WO2 (P21/c): theory against experiment

### Formation energy
| source | value | notes |
|---|---|---|
| GGA-PBEsol | -1.724 eV/atom | calculated |
| r²SCAN | -1.794 eV/atom | calculated |
| vdW-DF-C09 | -1.926 eV/atom | calculated |
| GGA-PBE | -1.596 eV/atom | calculated |
| r²SCAN+U | -1.836 eV/atom | calculated |
| experiment | -589.5 kJ/mol, or -2.037 eV/atom | formation enthalpy, monoclinic, 298 K |
| experiment | -590 kJ/mol, or -2.04 eV/atom | formation enthalpy, 298 K |
| experiment | -589.9 kJ/mol, or -2.038 eV/atom | formation enthalpy |

### Density
| source | value | notes |
|---|---|---|
| GGA-PBE | 11.73 g/cm³ | calculated |
| GGA-PBEsol | 12.04 g/cm³ | calculated |
| r²SCAN+U | 9.97 g/cm³ | calculated |
| r²SCAN | 11.91 g/cm³ | calculated |
| experiment | 10.82 g/cm³ | monoclinic, X-ray density |
| experiment | 11.05 g/cm³ | - |
| experiment | 10.8 g/cm³ | monoclinic, 298 K |
| experiment | 11 g/cm³ | - |

### Volume
| source | value | notes |
|---|---|---|
| LDA | 9.678 Å³/atom | calculated |
| GGA-PBEsol | 9.921 Å³/atom | calculated |
| PET-MAD-S 1.6 (machine-learned potential) | 9.835 Å³/atom | calculated |
| r²SCAN+U | 11.98 Å³/atom | calculated |
| r²SCAN | 9.936 Å³/atom | calculated |
| vdW-DF-C09 | 9.949 Å³/atom | calculated |
| PET-OMAD-S (machine-learned potential) | 9.881 Å³/atom | calculated |
| GGA-PBE | 10.19 Å³/atom | calculated |
| experiment | 11.09 Å³/atom | diffraction |